DFT results

| crystal | space group | case | measured | theory | result |
|---|---|---|---|---|---|
| barium tin oxide (Ba₅Sn₂O₉) | C2, monoclinic | - | - | r2SCAN | density 6.47 g/cm³; energy above competing phases 0 meV/atom; cohesive energy 5.27 eV/atom |
| strontium iridium beryllium boride (SrIr₂BeB) | C2/c, monoclinic | neutral vacant strontium site (Va_{Sr}) | - | r2SCAN | change of the net moment by a vacancy 0.00 μB |
| Cd2Zn2Te3Se | C2 | - | - | an optimally tuned hybrid (PBE-based) | tuned share of exact exchange at short range 34.4 %; spread of the Wannier function that it's tuned on 3.57 Å² |
| barium copper scandium sulfide (BaCuScS₃) | Cmcm, orthorhombic | - | - | r2SCAN | volume 21.4 Å³/atom |
| titanium tungsten carbide (TiW₄C₅) | P6̄m2, hexagonal | - | - | r2SCAN | bulk modulus 375 GPa |
| sodium gallium sulfide (NaGa₅S₈) | P4̄, tetragonal | - | - | HSE06 | calculated least direct gap 2.69 eV; calculated band gap with spin-orbit coupling 2.67 eV |
| NPaTe | P4/nmm, tetragonal | - | - | r2SCAN | volume 22.9 Å³/atom |
| Sc-In-Ga compound Sc₆InGa | Fm3̄m, cubic | - | - | r2SCAN | largest atomic moment 0.48 μB; magnetisation 0.25 T; size of the spin polarisation at Fermi level 73 %; lead of parallel spins over the best other order 11 meV per magnetic atom |
| tantalum tungsten molybdenum arsenide (TaW₁₀Mo₃As) | P3m1, trigonal | - | - | r2SCAN | shear modulus 121 GPa; Young's modulus 318 GPa |
| CsBa2Ta3O10 | P4/mmm | - | - | r2SCAN | magnetic moment 0.00 μB/atom |
| Hf5Pd25Te8 | I4/m | - | - | r2SCAN | bulk modulus 36 GPa |
| YRu2Zn20 | Fd-3m | - | band gap 0 eV (a metal, no gap) | r2SCAN | calculated band gap 0.00 eV |
| tantalum indium carbide (Ta₂In₂C) | P6₃/mmc, hexagonal | - | - | r2SCAN | shear modulus 80 GPa; Young's modulus 203 GPa |
| scandium rhodium telluride (ScRhTe) | P6₃mc, hexagonal | - | - | HSE06 | calculated least direct gap 0.28 eV; calculated band gap with spin-orbit coupling 0.00 eV |
| gallium aluminum nitride (GaAlN₂) | Pmc2₁, orthorhombic | - | - | HSE06 | calculated least direct gap 4.38 eV; calculated band gap with spin-orbit coupling 4.37 eV |
| cerium niobium carbide (CeNb₂C₃) | P3̄m1, trigonal | - | - | r2SCAN | bulk modulus 235 GPa |
| (211̄) BiH₂LiO₄ surface | P2₁/c, monoclinic | - | - | r²SCAN+D4 | surface energy 0.80 J/m2 |
| Zr5W2Ge2C6 | P63/mmc | (0001) surface | - | r2SCAN | work function 5.66 eV |
| lithium lutetium oxide (LiLuO₂) | I4₁/amd, tetragonal | - | - | HSE06 | calculated least direct gap 5.90 eV |
| platinum thorium nitride (PtTh₂N₂) | P3̄m1, trigonal | - | - | HSE06 | calculated least direct gap 1.15 eV; calculated band gap with spin-orbit coupling 0.92 eV |
| calcium titanium nitride (CaTiN₂) | P4/nmm, tetragonal | (201) facet | - | r2SCAN | surface energy 1.31 J/m2 |
| Cs2GeCl4 | Pnma | (013) surface | - | r²SCAN+rVV10 | surface energy 0.23 J/m2 |
| Be₃ClLi₄O₁₂V₃ | P4̄3n, cubic | neutral vacant oxygen site (Va_{O}) | - | r²SCANh | change of the net moment by a vacancy 0.00 μB |
| calcium nickel aluminum oxide (Ca₂NiAlO₅) | Ima2, orthorhombic | - | - | r2SCAN | formation energy -2.67 eV/atom |